Within PBE, α-germanium telluride in R3m, No. 160 is found to have a calculated E_gap of 0.63 eV. As measured, GeTe (R3m) has a band gap of 0.6 eV (distorted rock salt).